Formula & Space group & System & Theory & Result & observed \\
\hline
LaInGaAl$_2$ & Cmcm, no. 63 & - & DFT-r2SCAN & density of electronic states g(E) within roughly 0.4 eV on either side of the Fermi level 0.440 states/eV per atom; highest Γ-point phonon frequency of the simulation cell 292.3 1/cm; E$_{mix}$ (ref. LaGa$_2$Al$_2$ and LaIn$_2$Al$_2$, both I4/mmm) 3.527 meV atom⁻¹ & - \\
aluminum monotelluride (AlTe) & C2/m, no. 12 & - & AM05 & density of electronic states g(E) within roughly 0.4 eV on either side of the Fermi level 0.424 states/eV per atom & - \\
MoNb$_5$N$_6$ & P$\bar{6}$m2, no. 187 & - & r2SCAN+SOC & density of electronic states g(E) within roughly 0.4 eV on either side of the Fermi level 0.262 states/eV per atom & - \\
LaGe5 & Immm & - & DFT-r2SCAN & density of electronic states g(E) within roughly 0.4 eV on either side of the Fermi level 0.389 states/eV per atom & - \\
Hf$_2$ZrVZn$_2$Ga$_2$ & C222, no. 21 & - & r2SCAN+SOC & density of electronic states g(E) within roughly 0.4 eV on either side of the Fermi level 0.618 states/eV per atom & - \\
In$_2$Al$_2$N$_3$As & Cm, no. 8 & - & DFT-r2SCAN & density of electronic states g(E) within roughly 0.4 eV on either side of the Fermi level 0.128 states/eV per atom; highest Γ-point phonon frequency of the simulation cell 618.3 1/cm & - \\
CoNi2Ga & P4/mmm & - & DFT-PBEsol & density of electronic states g(E) within roughly 0.4 eV on either side of the Fermi level 1.165 states/eV per atom; spin polarization near E$_F$ -55.15 %; largest atomic spin magnetic moment 1.230 μB & - \\
Nb$_2$Ni$_4$Al$_3$Ge$_3$ & I4/mmm, no. 139 & under an applied pressure of 20 GPa & DFT-r2SCAN & density of electronic states g(E) within roughly 0.4 eV on either side of the Fermi level 0.294 states/eV per atom & - \\
NiRhCo8 & P4/m & - & DFT-r2SCAN & density of electronic states g(E) within roughly 0.4 eV on either side of the Fermi level 0.902 states/eV per atom; spin polarization near E$_F$ -68.61 %; highest Γ-point phonon frequency of the simulation cell 250.4 1/cm; largest atomic spin magnetic moment 2.003 μB; E$_{mix}$ (ref. RhCo$_4$ and NiCo$_4$, both I4/m) 4.563 meV atom⁻¹ & - \\
NiGa$_2$Se$_4$ & I$\bar{4}$2m, no. 121 & - & MGGAC & density of electronic states g(E) within roughly 0.4 eV on either side of the Fermi level 0.348 states/eV per atom; largest atomic spin magnetic moment 1.297 μB & - \\
Rb$_2$AgTeH & P4/mmm, no. 123 & - & BLYP & density of electronic states g(E) within roughly 0.4 eV on either side of the Fermi level 0.218 states/eV per atom & - \\
Cu3Al & P4/mmm & - & HSE12s & density of electronic states g(E) within roughly 0.4 eV on either side of the Fermi level 0.217 states/eV per atom & - \\
NbNi$_2$ & Cmcm, no. 63 & - & TASK & density of electronic states g(E) within roughly 0.4 eV on either side of the Fermi level 0.548 states/eV per atom & - \\
Al$_5$InAs$_6$ & P$\bar{3}$1m, no. 162 & under uniaxial strain of -3% in the [1$\bar{1}$00] direction, other dimensions fixed & DFT-HSE06 & density of electronic states g(E) within roughly 0.4 eV on either side of the Fermi level 0.224 states/eV per atom; energy relative to the unstrained structure 8.023 meV atom⁻¹; uniaxial stress (tension positive) -4.628 GPa & - \\
Nb$_2$Mo & P4/mmm, no. 123 & - & DFT-PBEsol & density of electronic states g(E) within roughly 0.4 eV on either side of the Fermi level 0.928 states/eV per atom; highest Γ-point phonon frequency of the simulation cell 254.0 1/cm & - \\
A15 Mo$_3$Ga & - & - & vdW-DF2 & density of electronic states g(E) within roughly 0.4 eV on either side of the Fermi level 0.457 states/eV per atom & - \\
BaMg2InGa & Fmm2 & - & HISS & density of electronic states g(E) within roughly 0.4 eV on either side of the Fermi level 0.452 states/eV per atom & - \\
Hf$_3$ZrNb$_2$N$_6$ & P$\bar{6}$m2, no. 187 & - & DFT-PBEsol & density of electronic states g(E) within roughly 0.4 eV on either side of the Fermi level 0.338 states/eV per atom; G$_{VRH}$ 170.5 GPa; Young's modulus (Voigt–Reuss–Hill average) 428.6 GPa; c$_{11}$ 543.0 GPa; c$_{12}$ 170.4 GPa; c$_{13}$ 162.1 GPa & - \\
Sr$_2$InSi & C2, no. 5 & - & DFT-HSE06 & density of electronic states g(E) within roughly 0.4 eV on either side of the Fermi level 0.296 states/eV per atom & - \\
Nb$_4$Rh$_4$Sn$_3$Sb & P$\bar{4}$3m, no. 215 & biaxially strained by -0.5% in the (111) plane & r2SCAN+SOC & density of electronic states g(E) within roughly 0.4 eV on either side of the Fermi level 0.854 states/eV per atom; energy relative to the unstrained structure 0.787 meV atom⁻¹; ⟨σ$_∥$⟩ (tension positive) -1.322 GPa & - \\
Sc$_4$SiGe$_3$ & Cm, no. 8 & - & DFT-r2SCAN & density of electronic states g(E) within roughly 0.4 eV on either side of the Fermi level 0.476 states/eV per atom; highest Γ-point phonon frequency of the simulation cell 334.7 1/cm; E$_{mix}$ (ref. ScSi and ScGe, both Cmcm) 4.873 meV atom⁻¹ & - \\
SrLaFe$_2$O$_6$ & Fm$\bar{3}$m, no. 225 & - & DFT-r2SCAN & density of electronic states g(E) within roughly 0.4 eV on either side of the Fermi level 0.235 states/eV per atom; spin polarization near E$_F$ -17.55 %; highest Γ-point phonon frequency of the simulation cell 586.9 1/cm; largest atomic spin magnetic moment 3.471 μB & - \\
Cd$_4$Cu$_4$As$_3$P & I4mm, no. 107 & - & DFT-HSE06 & density of electronic states g(E) within roughly 0.4 eV on either side of the Fermi level 0.198 states/eV per atom & - \\
Pd$_5$Ag$_4$ & I4/mmm, no. 139 & - & LAK & density of electronic states g(E) within roughly 0.4 eV on either side of the Fermi level 0.526 states/eV per atom & - \\
ScCo$_3$B$_2$ & P6/mmm, no. 191 & - & DFT-PBEsol & density of electronic states g(E) within roughly 0.4 eV on either side of the Fermi level 0.614 states/eV per atom & - \\
SrAg2PbGe & C2 & - & AM05 & density of electronic states g(E) within roughly 0.4 eV on either side of the Fermi level 0.316 states/eV per atom & - \\
CaMg3Rh4N4 & I-42m & - & TPSS & density of electronic states g(E) within roughly 0.4 eV on either side of the Fermi level 0.388 states/eV per atom & - \\
Mn$_2$Co$_3$RuSn$_2$ & Fmmm, no. 69 & - & DFT-r2SCAN & density of electronic states g(E) within roughly 0.4 eV on either side of the Fermi level 0.737 states/eV per atom; spin polarization near E$_F$ 0.88 %; highest Γ-point phonon frequency of the simulation cell 292.6 1/cm; largest atomic spin magnetic moment 3.655 μB; E$_{mix}$ (ref. MnCo$_2$Sn and MnRu$_2$Sn, both P4/mmm) 35.67 meV atom⁻¹ & - \\
Ti$_2$GeSi$_3$ & P4/mmm, no. 123 & - & SCAN & density of electronic states g(E) within roughly 0.4 eV on either side of the Fermi level 0.716 states/eV per atom & - \\
PbTiS$_2$Se$_2$ & P3m1, no. 156 & - & r2SCAN+rVV10 & density of electronic states g(E) within roughly 0.4 eV on either side of the Fermi level 0.243 states/eV per atom & - \\
TaNbCo4B4 & Cmmm & - & WC & density of electronic states g(E) within roughly 0.4 eV on either side of the Fermi level 0.600 states/eV per atom & - \\
NiCo & Fddd, no. 70 & - & r2SCAN+rVV10 & density of electronic states g(E) within roughly 0.4 eV on either side of the Fermi level 0.820 states/eV per atom; spin polarization near E$_F$ -67.98 %; largest atomic spin magnetic moment 1.962 μB & NiCo (alloy, Fm-3m): ordered moment 1.8 μB (for Co, neutron diffuse scattering) \\